Computed values

Crystal & Space group & Case & Theory & Result & measured \\
\hline
orthorhombic Sn$_3$CdCs$_2$Se$_8$ & P2$_1$2$_1$2$_1$, no. 19 & - & vdW-DF3-opt2 & ΔH$_f$ -0.6 eV atom⁻¹ & - \\
tetragonal ZrBa$_2$S$_4$ & I4/mmm, no. 139 & on the r2SCAN+rVV10 structure & G₀W₀@r2SCAN, plus r2SCAN's shift by spin-orbit coupling & calculated direct gap E$_g$^dir 1.92 eV & - \\
CsLaP4O12 & P21 & - & PBE & a 7.322 angstrom; b-axis length 9.428 angstrom; c-axis lattice parameter 8.976 angstrom; β angle 99.44 deg & - \\
CsCl-type AuTm & - & - & BLYP & a 3.609 angstrom & a = 3.516 Å (CsCl type, 298 K) \\
hexagonal close-packed zinc & - & - & r2SCAN+D4 & incompressibility 86 GPa & bulk modulus = 69.4 GPa (hcp, polycrystal, 293 K) \\
Pd2TiIn & Fm-3m & - & HSE06 & net spin moment 0.2 μB/atom & - \\
orthorhombic BaNaP$_3$O$_9$ & P2$_1$2$_1$2$_1$, no. 19 & - & revTPSS & a 5.864 angstrom; b-axis length 11.156 angstrom; c-axis lattice parameter 12.410 angstrom & a = 5.785, b = 11.055, c = 12.278 Å (diffraction, on the paper's own axes) \\
tetragonal yttrium phosphate & - & - & r2SCAN, harmonic & top Γ-point phonon frequency ν$_{max}$ with the long-range dipole-dipole (LO-TO) correction 1184 cm⁻¹ & - \\